Calculated properties

IrNi2Ru3 (space group P3m1) | HSE06 (remark: doubtful: the cells may be in different spin or electronic states, so their differences needn't come from the stated change) | mean density of states in a window of roughly ±0.2 eV centred on EF: 0.681 states/eV per atom
HfCoZn (space group Cmcm) | rMS-RPBEl | mean density of states in a window of roughly ±0.2 eV centred on EF: 0.529 states/eV per atom
ordered Sn0.6Ge0.4 (space group Imm2) | r2SCAN+SOC | mean density of states in a window of roughly ±0.2 eV centred on EF: 0.062 states/eV per atom
InNbTa (space group I4mm) | AM05 | mean density of states in a window of roughly ±0.2 eV centred on EF: 0.748 states/eV per atom | ⟨vF⟩: 3.671 10⁵ m/s
MoRuNi2 (space group I-4m2) | HSE06 | mean density of states in a window of roughly ±0.2 eV centred on EF: 0.516 states/eV per atom | ⟨vF⟩: 4.586 10⁵ m/s | Voigt–Reuss–Hill shear modulus: 115.1 GPa | E_Hill: 304.0 GPa | C11: 363.8 GPa | C12: 235.7 GPa
ScHf2Ir3 (space group P4/mmm) | r2SCAN | mean density of states in a window of roughly ±0.2 eV centred on EF: 0.575 states/eV per atom | Drude plasma energy ħω_p averaged over directions: 4.857 eV | ωp (basal plane): 3.508 eV | Drude ħω_p (c-axis component): 6.794 eV | directionally averaged resistivity–mean free path product: 12.58 10⁻¹⁶ Ω m² | resistivity–mean free path product in the basal plane: 19.90 10⁻¹⁶ Ω m²
IrRhRuTa (space group Pmmm), cell parameters taken from TaRuIrCo | LDA | mean density of states in a window of roughly ±0.2 eV centred on EF: 0.695 states/eV per atom | ⟨vF⟩: 5.149 10⁵ m/s
Co2P2TiV (space group P-4m2) | r2SCAN | mean density of states in a window of roughly ±0.2 eV centred on EF: 0.471 states/eV per atom | spin polarization near EF: 88.12 % | maximum site-projected spin moment: 1.114 μB
Al3Co2Ni (space group P4/mmm) | HSE12s | mean density of states in a window of roughly ±0.2 eV centred on EF: 0.217 states/eV per atom
CGe3Si3Ta (space group R3m) | r2SCAN | mean density of states in a window of roughly ±0.2 eV centred on EF: 0.373 states/eV per atom
FeSi2 (space group Fm-3m), +0.5% biaxial strain in the (111) plane | HSEsol | mean density of states in a window of roughly ±0.2 eV centred on EF: 0.663 states/eV per atom | ⟨vF⟩: 5.408 10⁵ m/s | E_strained − E_unstrained: 0.090 meV/atom | direction-averaged in-plane stress σip (positive for tension): 0.393 GPa
CuP2Si (space group I-42d) | HSE03 | mean density of states in a window of roughly ±0.2 eV centred on EF: 0.492 states/eV per atom
CRhV2 (space group P63/mmc) | LDA | mean density of states in a window of roughly ±0.2 eV centred on EF: 0.778 states/eV per atom
CdI2-type Te2Zr, +3% [1-100] uniaxial strain | LDA (VWN) | mean density of states in a window of roughly ±0.2 eV centred on EF: 0.312 states/eV per atom | ⟨vF⟩: 4.032 10⁵ m/s
Al4Ni2TaTi (space group Pmm2), -3% strain along the [001] axis, no transverse cell relaxation | HSE03+SOC | mean density of states in a window of roughly ±0.2 eV centred on EF: 0.439 states/eV per atom | E_strained − E_unstrained: 10.52 meV/atom | σ_uniaxial (tensile > 0): -8.241 GPa
MoPt (space group Pmma), -0.5% uniaxial strain along [001] | HSE06 | mean density of states in a window of roughly ±0.2 eV centred on EF: 0.407 states/eV per atom | ⟨vF⟩: 5.676 10⁵ m/s | E_strained − E_unstrained: 0.547 meV/atom | σ_uniaxial (tensile > 0): -2.332 GPa
CaRh2SiTl (space group I4mm), external pressure of 5 GPa | OFR2 | mean density of states in a window of roughly ±0.2 eV centred on EF: 0.393 states/eV per atom
PtRh (space group P-6m2) | r2SCAN | mean density of states in a window of roughly ±0.2 eV centred on EF: 2.033 states/eV per atom | ⟨vF⟩: 3.064 10⁵ m/s | Drude plasma energy ħω_p averaged over directions: 7.430 eV | ωp (basal plane): 7.404 eV | Drude ħω_p (c-axis component): 7.482 eV | directionally averaged resistivity–mean free path product: 4.012 10⁻¹⁶ Ω m²
AsC2InTi4 (space group P-6m2) | PBEsol | mean density of states in a window of roughly ±0.2 eV centred on EF: 0.545 states/eV per atom | Voigt–Reuss–Hill shear modulus: 82.94 GPa | E_Hill: 211.1 GPa | C11: 244.0 GPa | C12: 126.8 GPa | C13: 94.65 GPa
InSbSn (space group P3m1), +1.5% [0001] uniaxial strain | rev-vdW-DF2 | mean density of states in a window of roughly ±0.2 eV centred on EF: 0.404 states/eV per atom | ⟨vF⟩: 8.476 10⁵ m/s | σ_uniaxial (tensile > 0): 0.401 GPa
NbTi3 (space group I4/mmm) | PBEsol | mean density of states in a window of roughly ±0.2 eV centred on EF: 1.610 states/eV per atom | ⟨vF⟩: 2.312 10⁵ m/s | Voigt–Reuss–Hill shear modulus: 25.00 GPa | E_Hill: 70.52 GPa | C11: 139.7 GPa | C12: 126.0 GPa
Pd3In (space group Pm-3m), +0.8% uniaxial strain along [110] | mBEEF | mean density of states in a window of roughly ±0.2 eV centred on EF: 0.781 states/eV per atom | ⟨vF⟩: 3.702 10⁵ m/s | E_strained − E_unstrained: 0.287 meV/atom | σ_uniaxial (tensile > 0): 0.761 GPa
CLa3Sn (space group Pm-3m) | LDA (VWN) | mean density of states in a window of roughly ±0.2 eV centred on EF: 0.542 states/eV per atom
FeGa2Si (space group P63/mmc), cell parameters taken from FeAl2Si | r2SCAN | mean density of states in a window of roughly ±0.2 eV centred on EF: 0.345 states/eV per atom
MgScZn2 (space group Fm-3m) | HSEsol | mean density of states in a window of roughly ±0.2 eV centred on EF: 0.299 states/eV per atom | ⟨vF⟩: 8.623 10⁵ m/s
K2O6TaZr (space group Fm-3m) | r2SCAN | mean density of states in a window of roughly ±0.2 eV centred on EF: 0.519 states/eV per atom
CuPdZn4 (space group C2/m) | PBEsol | mean density of states in a window of roughly ±0.2 eV centred on EF: 0.278 states/eV per atom | Voigt–Reuss–Hill shear modulus: 37.36 GPa | E_Hill: 102.5 GPa | Drude plasma energy ħω_p averaged over directions: 8.139 eV | directionally averaged resistivity–mean free path product: 8.236 10⁻¹⁶ Ω m² | ν (Hill average): 0.371
CMn3Zn (space group Pm-3m) | HSE06 | mean density of states in a window of roughly ±0.2 eV centred on EF: 0.118 states/eV per atom | spin polarization near EF: 34.00 % | maximum site-projected spin moment: 3.661 μB [lab value: ordered moment 1.3 μB (powder, for Mn, 295 K, neutron diffraction)]
C2Zr3 (space group C2/m) | SCAN | mean density of states in a window of roughly ±0.2 eV centred on EF: 0.362 states/eV per atom
AlGa2Hf (space group I4/mmm) | LDA | mean density of states in a window of roughly ±0.2 eV centred on EF: 0.296 states/eV per atom | ⟨vF⟩: 6.997 10⁵ m/s
Heusler HfPd2Sn (space group Fm-3m), +0.8% biaxial strain in the (001) plane | BEEF-vdW | mean density of states in a window of roughly ±0.2 eV centred on EF: 0.409 states/eV per atom | ⟨vF⟩: 5.132 10⁵ m/s | E_strained − E_unstrained: -0.343 meV/atom | direction-averaged in-plane stress σip (positive for tension): -0.219 GPa
MnTa2Ti (space group P4/mmm) | AM05 | mean density of states in a window of roughly ±0.2 eV centred on EF: 1.034 states/eV per atom | ⟨vF⟩: 3.777 10⁵ m/s